Au2PbPSb (Amm2), +2.4% uniaxial strain along [010]; r²SCAN; average DOS within approximately ±0.2 eV of the Fermi level 0.351 states/eV per atom
iron boride FeB2 (Pnma, #62), +2% (010) biaxial strain; GLLB-SC; calculated energy band gap 0.77 eV
xenotime YPO4; GGA-PBEsol (remark: without LO-TO splitting); maximum zone-center phonon frequency (no LO-TO splitting) 1031 1/cm [experimental value: highest zone-centre phonon = 1058 cm⁻¹ (Raman)]
ordered In1.5Al0.5O3 (R3, #146); GGA-PBEsol; calculated energy band gap 1.53 eV
Al4TeSe2S (P3m1, #156); PBE+D3(BJ); total (electronic + ionic) dielectric constant 9.0
Ta2VC3 (C2/c), +3.38% shear strain between [100] and [010]; r²SCAN; average DOS within approximately ±0.4 eV of the Fermi level 0.415 states/eV per atom; strain energy 7.889 meV per atom; σ_shear 6.779 GPa
Sc-V-Cu compound ScVCu2 (P4/mmm, #123); GGA-PBEsol; formation enthalpy 0.07 eV per atom
BAs, sheet; GGA-PBE; ionization energy 4.97 eV
In3Al3P3Sb2As (Aem2, #39); r²SCAN; volume 26.0 Å³/atom
titanium molybdenum nitride Ti4MoN5 (P-6m2, #187); revPBE; average DOS within approximately ±0.2 eV of the Fermi level 0.791 states/eV per atom
Nb2Ge3C5 (R3m, #160); PET-OMAD-S (machine-learned potential); isotropic shear modulus μ (Hill approximation) 78.87 GPa; Young's modulus (Voigt–Reuss–Hill average) 206.0 GPa; elastic stiffness constant C11 309.4 GPa; elastic stiffness constant C12 101.3 GPa; elastic stiffness constant C13 111.0 GPa; elastic stiffness constant C33 327.3 GPa
Fe-Co-Ni compound FeCoNi (P3m1, #156), +1% strain applied along the [0001] axis; GGA-PBEsol; average lateral strain -0.222 %
barium yttrium tantalum oxide Ba2YTaO6 (P4/mmm, #123); MACE-MPA-0+D3(BJ) (machine-learned potential); elastic stiffness constant C44 69.27 GPa; ν_VRH 0.254; isotropic aggregate V_P 5.943 km s⁻¹; v_t (polycrystal) 3.412 km s⁻¹; Θ_D (elastic) 453.9 K
lithium bismuth hydride LiBiH6 (R-3, #148); AM05; elastic stiffness constant C44 11.42 GPa; ν_VRH 0.184; isotropic aggregate V_P 2.167 km s⁻¹; v_t (polycrystal) 1.349 km s⁻¹; Θ_D (elastic) 201.3 K
SiGe11 (P3m1); GGA-PBE; theoretical density 4.847 g/cm³; average nearest-neighbour interatomic distance 2.476 Å; unit-cell edge length a 4.045 Å; lattice parameter c 20.00 Å; mean distance between the silicon site and the 4 closest atoms 2.459 Å
B2NP (R3m, #160); GGA-PBE (remark: without LO-TO splitting); maximum zone-center phonon frequency (no LO-TO splitting) 975 1/cm
InGa2N3 (P3m1); GGA-PBEsol (remark: doubtful: it includes the strain energy of another functional's geometry); formation enthalpy -0.34 eV per atom
tantalum silicide Ta2Si (I4/mcm, #140); GGA-PBE; average DOS within approximately ±0.2 eV of the Fermi level 0.565 states/eV per atom
Sn3S2Se (Immm, #71), -2% (100) biaxial strain; PET-OMAD-S (machine-learned potential); strain energy 5.696 meV per atom; average in-plane normal stress (+ tensile, − compressive) -1.911 GPa
ZrWC (P3m1); SevenNet-0 (machine-learned potential); elastic stiffness constant C44 64.80 GPa; ν_VRH 0.374; isotropic aggregate V_P 5.535 km s⁻¹; v_t (polycrystal) 2.483 km s⁻¹; Θ_D (elastic) 341.2 K
indium aluminum gallium selenide In6AlGaSe8 (Amm2, #38), lattice fixed to that of In6AlGaTe8; rSCAN; directional harmonic mean hole mass ⟨1/m_h*⟩⁻¹ 0.713 m0
ε-InSe (P-6m2, #187), +1% (0001) biaxial strain; PBE+D3(BJ); volume 29.4 Å³/atom
CdZnSSe (P3m1), -3% biaxial strain in the (0001) plane; Stillinger-Weber (force field); strain energy 17.93 meV per atom; average in-plane normal stress (+ tensile, − compressive) -4.130 GPa
BaY2Zr (P-6m2); GGA-PBE; average DOS within approximately ±0.2 eV of the Fermi level 1.345 states/eV per atom
zirconium tantalum carbide ZrTaC2 (P4/mmm, #123), shear strain of +6.75% between the [001] and [110] directions; PET-OMAD-S (machine-learned potential); strain energy 23.14 meV per atom; σ_shear 10.03 GPa
ruthenium cobalt nickel silicide RuCoNi2Si8 (R3m, #160), under an applied pressure of 6 GPa; PET-MAD-S 1.6 (machine-learned potential); volume 12.8 Å³/atom
Ge2Sn (P3m1); LDA; average DOS within approximately ±0.4 eV of the Fermi level 0.152 states/eV per atom
tantalum titanium vanadium silicide TaTi2VSi4 (Pmm2, #25), under an applied pressure of 8 GPa; LDA; calculated energy band gap 0.00 eV
lithium niobate-type MgTiO3; rigid-ion Morse (force field); isotropic shear modulus μ (Hill approximation) 103.7 GPa; Young's modulus (Voigt–Reuss–Hill average) 264.2 GPa; elastic stiffness constant C11 344.7 GPa; elastic stiffness constant C12 127.0 GPa; elastic stiffness constant C13 119.3 GPa; elastic stiffness constant C33 333.1 GPa
tungsten oxide WO3 (P-421m, #113); LDA; formation enthalpy -2.53 eV per atom [experimental value: WO3 (monoclinic, P21/c): formation enthalpy = -842.7 kJ/mol (298 K)]
Ni-Mo compound NiMo3 (P2/m, #10); MACE-MPA-0 (machine-learned potential) (remark: without LO-TO splitting); maximum zone-center phonon frequency (no LO-TO splitting) 194 1/cm
ordered Cd0.1Zn0.9 (Amm2, #38), +0.75% (001) biaxial strain; r²SCAN (remark: doubtful); strain energy 0.638 meV per atom